First-principles data

Within AMSET (r²SCAN's bands fitted to HSE06's, with spin-orbit coupling), HgCaO2 in R-3m (temperature: 300, bands: hse06, carriers: holes, doping: 19) is found to have a mobility of holes at 300 K by AMSET of 17 cm²/(V s), a mobility of holes at 300 K by AMSET along the second-best axis of 11 cm²/(V s), a share of polar phonons in the pure crystal's scattering of holes at 300 K of 95 %, a rate at which polar phonons scatter holes in the pure crystal at 300 K of 68.0 per ps, a mobility with 10¹⁹ holes per cm³ at 300 K by AMSET of 13 cm²/(V s) and a conductivity with 10¹⁹ holes per cm³ at 300 K by AMSET of 21 S/cm.
Ga5NiMg in P4/mmm was studied in r2SCAN, where its density equals 6.30 g/cm³, its energy above competing phases equals 68 meV/atom, its cohesive energy equals 3.09 eV/atom and its states at Fermi level equals 0.30 per eV per atom.
HgGeSe3 in C222_1 was studied in r²SCAN+rVV10, where its net magnetic moment equals 0.00 μB/atom.
PtLaSi in I4_1md was studied in r2SCAN, where its volume equals 22.2 Å³/atom.
TiGe2TeF6 in P1 was studied in r²SCAN+rVV10, where its volume equals 18.3 Å³/atom.
Within r2SCAN, Ni3MgB2 in P6_222 is found to have a net magnetic moment of 0.00 μB/atom.
ScBaRbBr6 in P2_1 was studied in r2SCAN, where its electronic permittivity by r2SCAN equals 3.34.
K2CaSiTe4 in I-42m was studied in DD-r²SCANH with spin-orbit coupling, where its excess of the least direct gap over the band gap by DD-r2SCANH equals 0.00 eV.
Mo2NaS4 in R-3m (wavelength: 633, thickness: 10) was studied in PBEsol, from the optical spectrum, where its plasma energy of the free electrons equals 3.54 eV.
ZnCu2I2Cl4 in P2 was studied in r²SCAN+rVV10, where its calculated Kane energy of the transition across the least direct gap equals 1.28 eV.
Within r²SCAN+rVV10, Cd2Sr2As3 in C2/m is found to have a hole mass in the heaviest direction of 3.51 mₑ, a holes' distance to the next band at their edge of 0.59 eV, an electrons' least distance to the next band, among the states near their edge of 0.49 eV, a holes' least distance to the next band, among the states near their edge of 0.31 eV, a mean mass of the heavier carrier of 0.38 mₑ and a contrast between the electrons' and the holes' directions of 3.8.
Pb2SnF6 in Aem2 was studied in r2SCAN, where its formation energy equals -2.51 eV/atom.
Rb2TeBr4 in P4/mmm was studied in r²SCAN+rVV10, where its lowest optical vibration at Γ equals 47 cm⁻¹ and its highest vibration at Γ, with the longitudinal shift equals 196 cm⁻¹.
SnSO4 in Pnma was studied in HSE06, where its electronic permittivity equals 2.87, its lowest optical vibration at Γ equals -42 cm⁻¹ and its highest vibration at Γ, with the longitudinal shift equals 1273 cm⁻¹.
Within r2SCAN, a (10-14)-oriented SnYP2 surface in R-3m is found to have a surface energy of 0.52 J/m2.
Within r²SCAN+rVV10, ZnSe2O4 in C2 is found to have a net magnetic moment of 0.00 μB/atom.
MgTi2CN2 in P63/mmc was studied in r2SCAN, where its net magnetic moment equals 0.00 μB/atom.
AlPtSi in F-43m was studied in PBE, where its density equals 8.33 g/cm³, its energy above competing phases equals -32 meV/atom, its cohesive energy equals 5.24 eV/atom and its states at Fermi level equals 0.35 per eV per atom.
MgCa2AsN in Ima2 was studied in HSE06, where its calculated least direct gap equals 1.73 eV.
Ti3Ca2O8 in C2/m was studied in r2SCAN, where its formation energy equals -3.42 eV/atom.
Pd2LuLi in Fm-3m was studied in r2SCAN, where its volume equals 17.1 Å³/atom.
Within HSE06, TaInK2Se4 in I-42m is found to have a calculated band gap of 2.21 eV.
Cu2AsPS2 in C222_1 was studied in HSE06, where its calculated least direct gap equals 1.39 eV.
OsSrO3 in Pm-3m was studied in r2SCAN, where its formation energy equals -1.90 eV/atom.
Within isotropic Eliashberg theory in PBEsol, LiMg2Zr in P-6m2 is found to have a superconducting temperature by isotropic Eliashberg theory of 2.2 K.
TeOF2 in P4_1 was studied in r2SCAN, where its density equals 4.90 g/cm³, its energy above competing phases equals -8 meV/atom and its cohesive energy equals 3.54 eV/atom.
LiGe in I4_1/amd was studied in r2SCAN, where its net magnetic moment equals 0.00 μB/atom.
Be2Ni3Mg in P4/mmm was studied in r2SCAN, where its formation energy equals -0.31 eV/atom.
Within r2SCAN, alpha-Al4SiC4 is found to have a shear modulus of 121.6 GPa and a Young's modulus of 292 GPa.
AlZnAsSe in Pmm2 was studied in r2SCAN, where its mean electron effective mass equals 0.20 m_e.
ilmenite-type SnCaO3 was studied in HSE06, where its calculated band gap equals 4.85 eV. In the lab, it shows a band gap of 4.4 eV (powder, optical absorption).
Hf2GeSiO8 in I-4m2 was studied in r2SCAN, where its net magnetic moment equals 0.00 μB/atom.